First-principles data

rock-salt yttrium nitride, +3% uniaxial strain parallel to [001] | optB88-vdW | calculated minimum direct band gap: 0.617 eV [expt.: unstrained YN (Fm-3m): smallest direct gap 1.45 eV (powder, optical absorption edge)]
SnMgAg2Cl6 (space group R3) | WC | calculated minimum direct band gap: 3.093 eV
wurtzite GaAs (space group P63mc) | HISS | calculated minimum direct band gap: 1.776 eV [expt.: GaAs (cubic, F-43m): band gap 1.42 eV (direct)]
LiBrF4 (space group I-4) | HSE12 | calculated minimum direct band gap: 5.903 eV